DFT results

rhombohedral PtV3Hf2 (R-3m) was studied in MS0, where its DOS near EF (about ±0.2 eV) equals 0.785 states/eV per atom.
Within PBEsol, tetragonal In2CoSc3 (P4/mmm) ((110) biaxial strain, ε∥ = +2.4%, ε⊥ = 0) is found to have a DOS near EF (about ±0.2 eV) of 0.572 states/eV per atom, a spin polarization near the Fermi level of -5.57 %, a largest local magnetic moment (spin contribution) of 0.878 Bohr magnetons and a ⟨σ∥⟩ (tension positive) of 4.259 GPa.
rhombohedral CrTa4 (R-3m) was studied in r2SCAN+rVV10, where its DOS near EF (about ±0.2 eV) equals 1.056 states/eV per atom.
Within PBEsol, WAs (P4/nmm) is found to have a DOS near EF (about ±0.2 eV) of 0.450 states/eV per atom, an average Fermi velocity of 6.090 10⁵ m/s, a G_VRH of 111.1 GPa, an E_Hill of 282.1 GPa, a C11 of 381.5 GPa and a C12 of 166.4 GPa.
trigonal In2AgAuCu (P3m1) was studied in HISS, where its DOS near EF (about ±0.2 eV) equals 0.219 states/eV per atom.
Ge3Pb3C2 (R3m) was studied in HSE06, where its DOS near EF (about ±0.2 eV) equals 0.190 states/eV per atom.
orthorhombic Nb4CN3 (Pmm2) was studied in PBEsol, where its DOS near EF (about ±0.2 eV) equals 0.385 states/eV per atom, its G_VRH equals 201.2 GPa, its E_Hill equals 500.1 GPa, its Poisson's ratio νH in the Hill approximation equals 0.243, its polycrystalline longitudinal sound velocity equals 8.505 km/s and its S-wave velocity of the polycrystalline material equals 4.955 km/s.
L21 FeCo2Si was studied in HSEsol, where its DOS near EF (about ±0.2 eV) equals 0.113 states/eV per atom, its spin polarization near the Fermi level equals 100 % and its largest local magnetic moment (spin contribution) equals 3.293 Bohr magnetons. Measurements on it find an ordered moment of 2.6 μB (L2_1 full Heusler, for Fe, 300 K, XMCD at L2).
orthorhombic cobalt monoboride (Cmcm) (applied [010]–[100] shear of +3.38%) was studied in PBEsol, where its DOS near EF (about ±0.2 eV) equals 0.349 states/eV per atom, its average Fermi velocity equals 3.222 10⁵ m/s, its strain energy equals 4.294 meV/atom and its stress in shear equals 5.385 GPa.
Within r2SCAN, orthorhombic Co2Mo (Immm) (+1% isotropic strain within the (001) plane) is found to have a DOS near EF (about ±0.2 eV) of 0.799 states/eV per atom, an average Fermi velocity of 3.530 10⁵ m/s, a spin polarization near the Fermi level of -36.62 %, a largest local magnetic moment (spin contribution) of 1.444 Bohr magnetons, a strain energy of 3.030 meV/atom and a ⟨σ∥⟩ (tension positive) of 3.910 GPa.
Within HSEsol, V8Ir (I4/mmm) is found to have a DOS near EF (about ±0.2 eV) of 0.798 states/eV per atom.
cubic SnCuHf (F-43m) (with the lattice vectors of HfIrSn) was studied in LDA, where its DOS near EF (about ±0.2 eV) equals 0.575 states/eV per atom and its average Fermi velocity equals 5.119 10⁵ m/s.
Within r2SCAN, monoclinic InPdAu4 (C2/m) is found to have a DOS near EF (about ±0.2 eV) of 0.306 states/eV per atom, a direction-averaged Drude plasma frequency of 7.112 eV and a bulk resistivity × MFP, directional mean of 10.44 10⁻¹⁶ Ω m².
TiCu2Ga (Fm-3m) was studied in r2SCAN+SOC, where its DOS near EF (about ±0.2 eV) equals 0.398 states/eV per atom and its average Fermi velocity equals 5.249 10⁵ m/s.
rhombohedral MoV4 (R-3m) was studied in PBEsol, where its DOS near EF (about ±0.2 eV) equals 1.371 states/eV per atom.
L12-ordered Pt3Co was studied in r2SCAN+rVV10, where its DOS near EF (about ±0.2 eV) equals 0.744 states/eV per atom, its average Fermi velocity equals 4.174 10⁵ m/s, its spin polarization near the Fermi level equals -15.36 % and its largest local magnetic moment (spin contribution) equals 2.246 Bohr magnetons. Measurements on it find an ordered moment of 1.64 μB (L1_2 ordered, for Co, bulk, chemically ordered, polarized neutron scattering).
Within HSE06, trigonal Al2AuPt3Y2 (P3m1) is found to have a DOS near EF (about ±0.2 eV) of 0.479 states/eV per atom.
Within PBEsol, tetragonal CdRh5 (P4/mmm) (+1.2% [110] uniaxial strain) is found to have a DOS near EF (about ±0.2 eV) of 1.299 states/eV per atom, a strain energy of 1.716 meV/atom and a uniaxial normal stress (compression negative) of 3.091 GPa.
Within PBEsol, ScPt8 (I4/mmm) is found to have a DOS near EF (about ±0.2 eV) of 0.930 states/eV per atom, a G_VRH of 98.05 GPa, an E_Hill of 261.2 GPa, a C11 of 409.3 GPa, a C12 of 157.5 GPa and a C13 of 212.3 GPa.
Within MVS, trigonal Al3Pt2 (P-3m1) is found to have a DOS near EF (about ±0.2 eV) of 0.164 states/eV per atom.
hexagonal Al3RhIr2Mg3 (P-62m) was studied in r2SCAN, where its DOS near EF (about ±0.2 eV) equals 0.362 states/eV per atom.
rhombohedral NiIrBa2 (R3m) was studied in r2SCAN+rVV10, where its DOS near EF (about ±0.2 eV) equals 0.530 states/eV per atom, its average Fermi velocity equals 2.826 10⁵ m/s, its spin polarization near the Fermi level equals 5.41 % and its largest local magnetic moment (spin contribution) equals 0.080 Bohr magnetons.
cubic Ga2In (Fd-3m) was studied in MS-B86bl, where its DOS near EF (about ±0.2 eV) equals 0.420 states/eV per atom.
Within r2SCAN, CuZnHgBO4 (I-4) is found to have a DOS near EF (about ±0.2 eV) of 0.358 states/eV per atom, a spin polarization near the Fermi level of -84.98 % and a largest local magnetic moment (spin contribution) of 0.117 Bohr magnetons.